DFT results

Within r2SCAN, CNO3Ta [P2_1] is found to have a volume of 15.0 A^3/atom.

monoclinic disilver dimolybdate was studied in r2SCAN with independent particles and HSE06's gap, where its IPA optical dielectric constant equals 5.51, its Abbe coefficient equals 12.0, its polarization anisotropy of the absorption onset equals 0.06 eV, its maximum theoretical power conversion efficiency (PCE) of a solar absorber layer 500 nm thick equals 2.6 % and its abs. coeff. (589 nm) equals 0.00 per μm.

Within r2SCAN+rVV10 with independent particles and r2SCAN+rVV10's gap, where absorption reaches 1 per μm, AsKSn [P6_3mc] is found to have an E(α = 1 μm⁻¹) of 1.24 eV.

GaInS3 [Cmc2_1] was studied in DD-RSH-CAM with spin-orbit coupling, where its calculated bandgap equals 3.23 eV. Experiment gives GaInS3 (P61) a band gap of 2.73 eV (imaging spectroscopic ellipsometry).